ZnTe (P63mc), -1% biaxial strain in the (0001) plane by DFT-PBEsol → cell parameter a 4.248 Å, cell parameter along the c axis 21.18 Å, density ρ 5.808 g/cm3, mean nearest-neighbour distance 2.614 Å, minimum first-shell distance around Zn 2.614 Å, maximum distance from Zn to its first-shell neighbors 2.631 Å; vs measured: unstrained ZnTe (zincblende, F-43m): density 5.72 g/cm³ (300 K)
orthorhombic W₆Ir₅Pt (Pmm2, #25), at 10 gigapascals by DFT-r2SCAN → cell parameter a 2.739 Å, length of lattice vector b 13.30 Å, cell parameter along the c axis 4.812 Å, density ρ 21.41 g/cm3, mean nearest-neighbour distance 2.701 Å, minimum first-shell distance around Ir 2.677 Å
rhombohedral GeMo₂SnTe₆ (R3, #146), (0001) plane strained biaxially by -1% by rev-vdW-DF2 → cell parameter a 7.156 Å, cell parameter along the c axis 19.52 Å, density ρ 6.610 g/cm3, mean nearest-neighbour distance 2.761 Å, minimum first-shell distance around Sn 3.015 Å, maximum distance from Sn to its first-shell neighbors 3.795 Å
rhombohedral YSc₂Al₂N₅ (R3m, #160), (0001) plane strained biaxially by -2% by DFT-PBEsol → cell parameter a 3.052 Å, cell parameter along the c axis 38.35 Å, density ρ 4.877 g/cm3, mean nearest-neighbour distance 2.154 Å, minimum first-shell distance around Sc 2.195 Å, maximum distance from Sc to its first-shell neighbors 2.200 Å
monoclinic NbAsP (Cm, #8), ε_[010] = -0.75%, uniaxial by DFT-PBEsol → cell parameter a 9.107 Å, length of lattice vector b 3.282 Å, cell parameter along the c axis 13.42 Å, density ρ 6.635 g/cm3, mean nearest-neighbour distance 2.512 Å, minimum first-shell distance around As 2.409 Å
orthorhombic Ta₃NbRu₄ (Pmmm, #47), at 3 gigapascals by DFT-r2SCAN → cell parameter a 3.043 Å, length of lattice vector b 6.086 Å, cell parameter along the c axis 6.775 Å, density ρ 13.76 g/cm3, mean nearest-neighbour distance 2.703 Å, minimum first-shell distance around Nb 2.813 Å
tetragonal Li₂Ba₃V₄O₁₃ (I4/mmm, #139) by PBE+U → cell parameter a 3.924 Å, cell parameter along the c axis 33.49 Å
MnCo (Pm-3m), -3% biaxial strain in the (111) plane by DFT-PBEsol → cell parameter a 2.775 Å, density ρ 8.868 g/cm3, mean nearest-neighbour distance 2.374 Å, minimum first-shell distance around Mn 2.374 Å, maximum distance from Mn to its first-shell neighbors 2.487 Å, lattice strain perpendicular to the (111) planes 2.247 %
trigonal Ga₂PAs (P3m1, #156), ε_[0001] = +1.6%, uniaxial by DFT (LDA) → cell parameter a 3.867 Å, cell parameter along the c axis 19.50 Å, density ρ 4.840 g/cm3, mean nearest-neighbour distance 2.382 Å, minimum first-shell distance around Ga 2.366 Å, maximum distance from Ga to its first-shell neighbors 2.460 Å
tetragonal KInHf₂O₆ (P4/mmm, #123), at 2.5 gigapascals by DFT-r2SCAN → cell parameter a 4.046 Å, cell parameter along the c axis 8.058 Å, density ρ 7.641 g/cm3, mean nearest-neighbour distance 2.168 Å, minimum first-shell distance around In 2.638 Å, maximum distance from In to its first-shell neighbors 2.861 Å
monoclinic Pb₄S₂SeTe (Pm, #6), (100) plane strained biaxially by +2.25% by rev-vdW-DF2 → cell parameter a 4.296 Å, length of lattice vector b 4.454 Å, cell parameter along the c axis 12.68 Å, density ρ 7.527 g/cm3, mean nearest-neighbour distance 2.921 Å, minimum first-shell distance around S 2.818 Å
tetragonal KCuVN₂ (P4̄m2, #115), (001) plane strained biaxially by -0.5% by DFT-PBEsol → cell parameter a 3.473 Å, cell parameter along the c axis 6.158 Å, density ρ 4.060 g/cm3, mean nearest-neighbour distance 2.129 Å, minimum first-shell distance around N 1.972 Å, maximum distance from N to its first-shell neighbors 1.972 Å
rock salt HfN by DFT-PBE → cell parameter a 4.543 Å, density ρ 13.63 g/cm3, mean nearest-neighbour distance 2.272 Å, minimum first-shell distance around Hf 2.272 Å, maximum distance from Hf to its first-shell neighbors 2.272 Å; vs measured: a = 4.525 Å (rock-salt), density 14 g/cm³
trigonal CdAs₂O₆ (P3̄1m, #162), (0001) plane strained biaxially by +2% by DFT-PBEsol → cell parameter a 4.978 Å, cell parameter along the c axis 4.805 Å, density ρ 5.770 g/cm3, mean nearest-neighbour distance 1.920 Å, minimum first-shell distance around As 1.869 Å, maximum distance from As to its first-shell neighbors 1.869 Å; vs measured: unstrained CdAs2O6 (P-31m): a = 4.827, c = 4.866 Å (293 K, diffraction)
LaCo8Si5 (I4/mcm) by DFT-PBE → cell parameter a 7.782 Å, cell parameter along the c axis 11.52 Å
orthorhombic Mg₇SiN₆ (Ibam, #72) by DFT-PBE → cell parameter a 5.490 Å, length of lattice vector b 10.28 Å, cell parameter along the c axis 11.49 Å, density ρ 2.891 g/cm3, mean nearest-neighbour distance 1.987 Å, minimum first-shell distance around N 1.763 Å
La-123 (Ba₂LaCu₃O₇), (001) plane strained biaxially by +1% by DFT-PBEsol → cell parameter a 3.908 Å, length of lattice vector b 3.955 Å, cell parameter along the c axis 11.57 Å, density ρ 6.650 g/cm3, mean nearest-neighbour distance 2.113 Å, minimum first-shell distance around Cu 1.848 Å; vs measured: Ba2LaCu3O7 (La-123 structure, Pmmm): a = 3.923, c = 11.782 Å (X-ray diffraction, on the paper's own axes)
Na3LiZn2S4 (Imm2), +2.4% uniaxial strain along [100] by DFT-r2SCAN → cell parameter a 3.988 Å, length of lattice vector b 8.525 Å, cell parameter along the c axis 11.72 Å, density ρ 2.791 g/cm3, mean nearest-neighbour distance 2.483 Å, minimum first-shell distance around Li 2.307 Å
Bi2Se3, sheet by DFT-PBEsol → cell parameter a 4.106 Å, length of lattice vector b 10.07 Å, mean nearest-neighbour distance 2.773 Å, thickness d from the bottommost to the topmost atom 6.200 Å, minimum first-shell distance around Bi 2.708 Å, maximum distance from Bi to its first-shell neighbors 3.152 Å
Pt3PdGe2Si2 (Pm), at 8 GPa by DFT-r2SCAN → cell parameter a 5.600 Å, length of lattice vector b 3.570 Å, cell parameter along the c axis 6.026 Å, density ρ 12.31 g/cm3, mean nearest-neighbour distance 2.429 Å, minimum first-shell distance around Si 2.389 Å
monoclinic V₃Mn₂SbAs₃ (P2/m, #10) by DFT-PBE → cell parameter a 9.246 Å, length of lattice vector b 3.293 Å, cell parameter along the c axis 9.616 Å, conventional unit cell angle β 90.80 deg
weberite-type Y₃TaO₇ (C222₁, #20), (001) plane strained biaxially by -1.5% by DFT-PBEsol → cell parameter a 7.354 Å, length of lattice vector b 10.28 Å, cell parameter along the c axis 7.480 Å, density ρ 6.573 g/cm3, mean nearest-neighbour distance 2.078 Å, minimum first-shell distance around Ta 1.935 Å; vs measured: Y3TaO7 (C2221): a = 7.424, b = 10.476, c = 7.452 Å (diffraction, on the paper's own axes)
NaNi2O3 (C2/m) by PBE+U → cell parameter a 5.314 Å, length of lattice vector b 8.979 Å, cell parameter along the c axis 5.334 Å, conventional unit cell angle β 110.8 deg
cubic CsRbAu₂ (Fm3̄m, #225) by DFT-PBE → cell parameter a 8.594 Å, density ρ 6.407 g/cm3, mean nearest-neighbour distance 3.721 Å